With PBE, we obtain for a (010)-oriented surface of CoFe [Cmmm] (film thickness 12.1 Å) a surface energy of 2.27 J/m². Calculations on a (010)-oriented surface of VTaH [Cm] (film thickness 8.1 Å) with PBE (remark: doubtful: it includes the strain energy of another functional's geometry) yield a surface energy of 2.76 J/m². Calculations on a (11-20)-oriented surface of wurtzite GaP [P6_3mc] (film thickness 5.8 Å) with HSE06@PBE yield an ionization energy of 6.11 eV. Experiment gives GaP (F-43m) an ionisation energy of 6.05 eV. With LDA, we obtain for B35 FeGe a magnetic moment of 0.70 μB per atom. In the lab, FeGe (P213) shows a net moment of 0.5 μB/atom (on a bulk sample). With MACE-MPA-0 (machine-learned potential), we obtain for Zn substituting for Ga in a sheet of GaSe (1 in 18) a substitution energy of 0.22 eV. With r²SCAN, we obtain for a neutral oxygen vacancy defect in ordered Mg0.5Zn0.5O [R-3m] (28-atom supercell under -3% (0001) biaxial strain ({111} of the parent cubic lattice), pure-element chemical potentials) (remark: doubtful: it includes the strain energy of another functional's geometry) a formation energy of 5.65 eV. With PBEsol, we obtain for a (010)-oriented surface of InHf [Pnma] (film thickness 8.2 Å) a mean distance to the nearest neighbour of 2.874 Å, a distance between the film's outermost nuclei of 6.790 Å and a shortest distance between two atoms of 2.796 Å. With PBEsol, we obtain for VNb2Ta3N6 [P321] a formation energy of -1.34 eV per atom. With PBEsol, we obtain for the (110) surface of CoNi [P4/mmm] (5.2 Å film) a density of states within about 0.2 eV of the Fermi level of 1.562 states/eV per atom, a spin polarisation near the Fermi level of -77.91 % and a largest spin moment on one atom of 1.931 μB. With r²SCAN, we obtain for a neutral phosphorus vacancy defect (site 3 of 3) in ordered NbAs0.25P0.75 [Pmm2] (32 atoms per supercell) a mean outward shift of the defect site's first shell of neighbours of 0.021 Å and a largest shift of a host atom of 0.060 Å. Calculations on a neutral zinc vacancy defect (site 3 of 3) in Zn5Cd [P-6m2] (24 atoms per supercell) with PBE yield a density of states within about 0.4 eV of the Fermi level of 0.290 states/eV per atom. With SevenNet-0 (machine-learned potential), we obtain for the (110) surface of SnSiO4 [C2221] (10.5 Å film) a surface energy of 0.46 J/m².